Computed values

crystal & space group & case & theory & result & measured \\
\hline
HfVSb & I4/mmm, tetragonal & - & revTPSS & density of states within about 0.2 eV of the Fermi level 0.544 states/eV per atom & - \\
TaNbWMo & F-43m & +0.75% uniaxial strain along [001] & MS2 & density of states within about 0.2 eV of the Fermi level 0.622 states/eV per atom; mean Fermi velocity 7.577 10⁵ m/s; energy relative to the unstrained cell 0.740 meV/atom; uniaxial stress, positive in tension 2.035 GPa & - \\
Zr2AgNi3In2 & P-4m2, tetragonal & under uniaxial strain of +1.5% in the [001] direction & LDA & density of states within about 0.2 eV of the Fermi level 0.678 states/eV per atom & - \\
BaAg2Ge3 & P6/mmm, hexagonal & constrained to the BaAg2Sn3 lattice & v2-sregTM & density of states within about 0.2 eV of the Fermi level 0.459 states/eV per atom & - \\
LuBiO2 & R-3m, rhombohedral & under uniaxial strain of +1.5% in the [0001] direction & r2SCAN & density of states within about 0.2 eV of the Fermi level 0.116 states/eV per atom; energy relative to the unstrained cell 2.845 meV/atom; uniaxial stress, positive in tension 3.623 GPa & - \\
Fe7Ni2 & P-3m1 & +2.4% biaxial strain in the (0001) plane & rVV10 & density of states within about 0.2 eV of the Fermi level 1.123 states/eV per atom; spin polarisation near the Fermi level -67.66 %; largest spin moment on one atom 2.737 μB; magnetocrystalline anisotropy (positive for an easy axis) -0.023 meV/atom; magnetocrystalline anisotropy per volume (positive for an easy axis) -0.307 MJ/m³; orbital moment of the most magnetic element 0.061 μB & - \\
LaPtPb2Si & I4mm & -1.2% uniaxial strain along [110] & HSE06 & density of states within about 0.2 eV of the Fermi level 0.258 states/eV per atom & - \\
V5Mn4Cu & P4/mmm, tetragonal & constrained to the Ti5Mn4Cu lattice & r2SCAN & density of states within about 0.2 eV of the Fermi level 0.606 states/eV per atom & - \\
Rh (metallic rhodium) & R-3m, rhombohedral & at 4.5 gigapascals & TASK & density of states within about 0.2 eV of the Fermi level 1.415 states/eV per atom; mean Fermi velocity 4.337 10⁵ m/s & - \\
BaMgAg & P4/nmm, tetragonal & - & r2SCAN & density of states within about 0.2 eV of the Fermi level 0.786 states/eV per atom; shear modulus (Hill average) 4.96 GPa; Young's modulus (Hill average) 13.82 GPa; elastic constant C11 30.95 GPa; elastic constant C12 19.99 GPa; elastic constant C13 20.47 GPa & - \\
V4TiC5 & R-3m & +2% biaxial strain in the (0001) plane & LDA & density of states within about 0.2 eV of the Fermi level 0.435 states/eV per atom & - \\
Mn3Sn & P6_3/mmc, hexagonal & at 4 gigapascals & LDA & density of states within about 0.2 eV of the Fermi level 1.483 states/eV per atom; spin polarisation near the Fermi level 61.05 %; largest spin moment on one atom 1.367 μB & Mn3Sn (P63/mmc) at ambient pressure: ordered moment = 3 μB (for Mn, by neutron diffraction) \\